Computed values

Compound; Space group; System; measured; Theory; Result
Pt2CuAl6; P-3m1, no. 164; neutral Cu vacancy defect, relative to the pure elements, supercell of 36 atoms; -; PBEsol; E_f 1.6 eV
InTe(001) surface; Fm-3m, no. 225; 9.2 Å thick layer; bulk InTe (tetragonal TlSe-type, I4/mcm): band gap = 0.4 eV (77 K, scanning tunnelling spectroscopy); PBE; calculated energy gap 0.0 eV
ScAlO3 perovskite; Pnma; -; -; PBE; "calculated largest E_g near the Fermi energy 4.604 eV; calculated occupied-unoccupied gap 4.604 eV"
GaAl2PAs2; P3m1; (11-20) surface, 5.9 Å film; -; LDA; E_vac − E_CBM 5.2 eV